DFT results

ScAl5N6 (P3m1)
functional: optB88-vdW
computed smallest direct gap: 2.999 eV

Sc1 Te1 Zr1 (P4/nmm)
functional: PBEsol
remark: without LO-TO splitting
highest zone-center phonon: 260 cm⁻¹

MoPt2-type WPt2
functional: PBEsol
lowest optical phonon at the zone centre (negative if imaginary): 111.9 cm⁻¹

Li4 S1 Te3 (P1)
functional: GW (G₀W₀@HSE06)
computed band gap: 1.90 eV

CsRb2K2H5 (C2/m)
functional: PBEsol
volume: 25.3 Å³ per atom

Al5 Cu1 Ti2 (Cmmm)
functional: EAM (force field)
shear modulus (Hill average): 31.23 GPa
Young's modulus (Hill average): 80.94 GPa
Poisson's ratio (Hill average): 0.296
longitudinal speed of sound in a polycrystal: 5.372 km/s
transverse speed of sound in a polycrystal: 2.893 km/s
elastic Debye temperature: 378.7 K

delafossite ScCuO2 (R-3m), -2.4% uniaxial strain along [1-100]
functional: SevenNet-0 (machine-learned potential)
energy relative to the unstrained cell: 3.324 meV/atom
uniaxial stress, positive in tension: -3.413 GPa

Mg2 Nb1 Pd3 (P4/mmm), (100) in-plane biaxial strain of +2%, no out-of-plane cell relaxation
functional: HSE06
lowest optical phonon at the zone centre (negative if imaginary): 75.18 cm⁻¹

Pd3 W1 (P63/mmc)
functional: rev-vdW-DF2
density of states within about 0.2 eV of the Fermi level: 0.792 states/eV per atom

SrCa2Mg6Sb6 (P-31m)
functional: r2SCAN
formation energy: -0.89 eV per atom

Al1 Na1 O6 Sn2 (R3)
functional: HSE06
volume: 11.1 Å³ per atom

B1 Hf1 S1 Ti1 (P-3m1)
functional: PBEsol
density of states within about 0.2 eV of the Fermi level: 0.484 states/eV per atom
shear modulus (Hill average): 117.5 GPa
Young's modulus (Hill average): 283.5 GPa
elastic constant C11: 288.3 GPa
elastic constant C12: 89.52 GPa
elastic constant C13: 94.12 GPa

Ge1 Mg1 O8 Zn5 (Immm)
functional: PBEsol
volume: 10.2 Å³ per atom

NbPtAl2 (P4/mmm), -1.5% uniaxial strain along [001]
functional: LDA
density of states within about 0.2 eV of the Fermi level: 0.498 states/eV per atom
mean Fermi velocity: 4.134 10⁵ m/s

Y3InN (Pm-3m)
functional: rMS-RPBEl
formation energy: -1.02 eV per atom

CuC2NH2Br (P-1), under biaxial strain of -2.4% in the (010) plane
functional: HSE06+D3(BJ)
volume: 13.2 Å³ per atom
experiment: unstrained CuC2NH2Br (P-1): volume = 13.89 Å³/atom (120 K, diffraction)

Ca6InGaO2 (Fm-3m)
functional: PBEsol
computed band gap: 0.00 eV

Ge1 Ti2 (P4/nmm)
functional: r2SCAN
lattice constant a: 3.697 Å
lattice constant c: 7.129 Å
density: 5.738 g/cm³
mean distance to the nearest neighbour: 2.627 Å

In1 N4 Sc3 (I4/mmm), external pressure of 3 GPa
functional: PBEsol on HSE06 bands + spin-orbit coupling
electron mobility at 300 K (mean over directions): 432.0 cm²/(V s)
electron mobility at 300 K (in the basal plane): 606.3 cm²/(V s)
electron mobility at 300 K (along c): 83.43 cm²/(V s)
hole mobility at 300 K (mean over directions): 163.5 cm²/(V s)
hole mobility at 300 K (in the basal plane): 244.6 cm²/(V s)
hole mobility at 300 K (along c): 1.515 cm²/(V s)

In1 O4 Os1 (P21/c)
functional: MACE-MPA-0 (machine-learned potential)
shear modulus (Hill average): 66.25 GPa
Young's modulus (Hill average): 175.9 GPa
highest zone-centre vibration of the computed cell: 628.4 cm⁻¹
Poisson's ratio (Hill average): 0.328
longitudinal speed of sound in a polycrystal: 5.547 km/s
transverse speed of sound in a polycrystal: 2.809 km/s

Ag10 In1 Sn1 (C2/m), under biaxial strain of -1.5% in the (001) plane
functional: PBEsol
lowest optical phonon at the zone centre (negative if imaginary): 66.00 cm⁻¹

Ag1 Ba1 Ge1 Sn1 Zn1 (Imm2)
functional: HSEsol
density of states within about 0.2 eV of the Fermi level: 0.256 states/eV per atom

Hg4 Na4 Se1 Te3 (Cm)
functional: r2SCAN
mean distance from Se to its nearest neighbour: 2.521 Å
mean distance from Te to its nearest neighbour: 2.692 Å

Ca3SnPb2Te6 (C2/m)
functional: PBEsol
longitudinal speed of sound in a polycrystal: 3.523 km/s
transverse speed of sound in a polycrystal: 1.997 km/s
elastic Debye temperature: 208.1 K

LaAu5 (P6/mmm)
functional: HSE06
computed band gap: 0.00 eV

MoNiSi2 (P4/nmm)
functional: PET-OMat-S (machine-learned potential)
remark: without LO-TO splitting
highest zone-center phonon: 426 cm⁻¹

Au1 Pt7 (Fm-3m)
functional: PBEsol
shear modulus (Hill average): 65.05 GPa
Young's modulus (Hill average): 180.8 GPa
elastic constant C11: 327.4 GPa
elastic constant C12: 244.8 GPa
elastic constant C44: 88.22 GPa
Poisson's ratio (Hill average): 0.389

Rb2PdH6 (Fm-3m), -1.6% uniaxial strain along [110]
functional: PBEsol
lowest optical phonon at the zone centre (negative if imaginary): 74.77 cm⁻¹
mean electronic relative permittivity: 2.860
long-wavelength refractive index (mean over directions): 1.691

Al2 As3 In6 Sb5 (Cm)
functional: r²SCAN+SOC
remark: doubtful: the gap is so narrow that the bands may be crossed or inverted
computed band gap: 0.14 eV

C4 Si2 Ti5 W1 (P3m1)
functional: PBEsol
density of states within about 0.4 eV of the Fermi level: 0.309 states/eV per atom
shear modulus (Hill average): 150.6 GPa
Young's modulus (Hill average): 365.4 GPa
elastic constant C11: 385.4 GPa
elastic constant C12: 104.6 GPa
elastic constant C13: 137.5 GPa

Cd2 S1 Te1 (R3m)
functional: LC-ωPBE
computed smallest direct gap: 5.355 eV

SiGe3C6 (Cm)
functional: GFN1-xTB (tight binding)
hole mass (harmonic mean over directions): 0.320 m_e
highest zone-centre vibration of the computed cell: 865.8 cm⁻¹